| Crystal | Space group | Case | expt. | Functional | Remark | Volume [Å³ per atom] |
|---|---|---|---|---|---|---|
| fcc cobalt metal | - | - | volume = 11.17 Å³/atom (diffraction) | PBE | doubtful | 10.4 |
| K3BiCl6 | Fm-3m | - | - | MACE-MPA-0 (machine-learned potential) | - | 36.6 |
| TiSi$_{3}$O$_{8}$ | C2/m | - | - | vdW-DF-C09 | - | 8.6 |
| ordered InP$_{0.75}$Sb$_{0.25}$ | Amm2 | +2.4% uniaxial strain along [010] | - | SCAN | - | 28.0 |
| In$_{5}$PAs$_{2}$Sb$_{2}$ | R3m | at 0.5 GPa | - | PBE | - | 31.2 |
| AlYN$_{2}$ | P4/mmm | - | - | PBEsol | - | 11.9 |
| CaF2-type platinum dialuminide | - | -1% biaxial strain in the (001) plane | unstrained PtAl2 (Fm-3m): volume = 17.20 Å³/atom (diffraction) | PBEsol | - | 17.0 |
| ordered NbSe$_{0.5}$S$_{0.5}$ | P$\bar{6}$m2 | - | - | PBEsol | - | 16.2 |
| CoCu$_{2}$F$_{6}$ | P$\bar{3}$m1 | - | - | PBE+U | - | 12.2 |
| Y$_{3}$C$_{2}$Br | P$\bar{3}$m1 | +1.5% biaxial strain in the (0001) plane | - | optB88-vdW | - | 20.1 |
| GeSi$_{2}$O$_{6}$ | C222 | -1% uniaxial strain along [001] | - | PET-OMat-S (machine-learned potential) | - | 14.9 |
| TaZrCN | R3m | +4.5% biaxial strain in the (0001) plane | - | r2SCAN+rVV10 | - | 12.3 |
| ordered Hf$_{0.75}$Zr$_{0.25}$N | C2/m | -2% uniaxial strain along [001] | - | PBEsol | - | 11.3 |
| Pb5SSeTe3 | I4mm | +0.8% uniaxial strain along [001] | - | GFN1-xTB (tight binding) | - | 28.3 |
| AlPb2TaO6 | Pmm2 | - | - | r2SCAN | - | 12.3 |
| CuAgZr$_{4}$ | C2/m | - | - | r2SCAN | - | 20.3 |